DFT results

Calculations on cubic Rb2LiYCl6 (#225) with time-dependent LDA yield a main peak of electron energy loss by TDDFT of 21.8 eV.

Experiment gives ErSi (Cmcm) a volume of 20.49 Å³/atom (diffraction). Calculations on orthorhombic erbium monosilicide (ErSi) (#63) with r2SCAN meta-GGA yield a volume of 21 Å³ per atom.

Calculations on cubic Li2AgPb (#225) with anisotropic Eliashberg theory in PBEsol yield a superconducting temperature by anisotropic Eliashberg theory of 2.1 K.

As measured, Bi2Te3 (R-3m) has a smallest direct gap of 0.18 eV. With HSE06 hybrid DFT, we obtain for trigonal dibismuth tritelluride (Bi2Te3) (#164) a theoretical least direct gap of 1.03 eV.